{"compound": "alpha-LiAlO2(11-20) surface", "system": "11.2 Å thick film", "method": "PBEsol", "mean distance to the nearest neighbour [Å]": 1.895, "distance between the film's outermost nuclei [Å]": 9.828, "shortest distance between two atoms [Å]": 1.764}
{"compound": "MgNiO2", "space_group": "R-3m, rhombohedral", "method": "PBE0", "calculated widest gap near the Fermi level [eV]": 5.336, "calculated gap between filled and empty levels [eV]": 5.336, "largest spin moment on one atom [μB]": 1.705}
{"compound": "NbWSe2Te2", "space_group": "P-6m2", "system": "neutral W vacancy, 24-atom cell", "method": "r2SCAN", "density of states within about 0.4 eV of the Fermi level [states/eV per atom]": 0.597}
{"compound": "C49 HfSi2", "space_group": "Cmcm, orthorhombic", "expt.": "volume = 16.23 Å³/atom (diffraction)", "method": "PET-OMat-S (machine-learned potential)", "volume [Å³/atom]": 16}
{"compound": "Li3TlTe3", "space_group": "Pm-3m, cubic", "method": "PW91", "remark": "doubtful", "density of states within about 0.4 eV of the Fermi level [states/eV per atom]": 0.367}
{"compound": "trigonal Te", "space_group": "P3121", "system": "(0001) surface, 5.9 Å film", "expt.": "bulk Te (P3121): band gap = 0.34 eV (crystalline Te)", "method": "HSE06+D3(BJ)", "calculated band gap [eV]": 0.9}
{"compound": "InAlO3", "space_group": "Cm, monoclinic", "method": "PBEsol", "density [g/cm³]": 5.675, "mean distance to the nearest neighbour [Å]": 1.898, "lattice constant a [Å]": 12.04, "lattice constant b [Å]": 3.137, "lattice constant c [Å]": 5.915, "β of the conventional cell [°]": 96.00}
{"compound": "CaCdI4", "space_group": "P2/m, monoclinic", "system": "2D slab, 3L", "method": "PET-MAD-S 1.6+D3(BJ) (machine-learned potential)", "cleavage energy [J/m2]": 0.2}